Calculated properties

| Crystal | Symmetry | System | Theory | Cell volume per atom [Å^3/atom] | observed |
|---|---|---|---|---|---|
| wurtzite cadmium selenide | P6_3mc, hexagonal | - | PBE | 30.0 | volume = 28.05 Å³/atom (diffraction) |
| GaSn3 intermetallic | Fm-3m, cubic | pressurized to 6 GPa | PBEsol | 22.5 | - |
| Cl2MoP2W | P-6m2, hexagonal | - | rev-vdW-DF2 | 17.3 | - |
| TiNi2Au | Fm-3m | - | PET-OMat-S (machine-learned potential) | 13.6 | - |
| LiScO2 | I41/amd | - | vdW-DF | 10.7 | - |
| ordered Mg0.6Zn0.4O | C2/m, monoclinic | - | rigid-ion Morse (force field) | 9.3 | - |
| hcp aluminum | P6_3/mmc, hexagonal | - | PET-MAD-S 1.6 (machine-learned potential) | 16.0 | Al (Fm-3m): volume = 16.60 Å³/atom (diffraction) |
| sodium tantalum niobium oxide Na2TaNbO6 | R3, rhombohedral | uniaxial [0001] strain of +0.75% | PBE | 12.3 | - |